Computed values

Q: What does MACE-MPA-0 (machine-learned potential) give for YbH4N2 (space group I4_1/amd)?
A: The volume is 9.8 Å³ per atom.
When it is measured, the volume is 10.04 Å³/atom (293 K, diffraction).